First-principles data

Mg2InNbO6 (R3), using the Mg2LaNbO6 cell parameters / HISS / calculated lowest direct band-gap energy E_dir: 5.864 eV
Al5PAsSb3 (Imm2) / SevenNet-l3i5+D3(BJ) (machine-learned potential) (remark: without LO-TO splitting) / highest Γ-point phonon frequency: 381 1/cm
InAlP2 (P3m1) / HSE06 hybrid DFT / calculated lowest direct band-gap energy E_dir: 2.464 eV [experiment: Al0.5In0.5P (alloy, F-43m): smallest direct gap = 2.69 eV (film, 5 K)]
K5PS (P4/mmm) / r2SCAN meta-GGA (remark: doubtful) / directional harmonic mean hole mass ⟨1/mh*⟩⁻¹: 0.813 m_0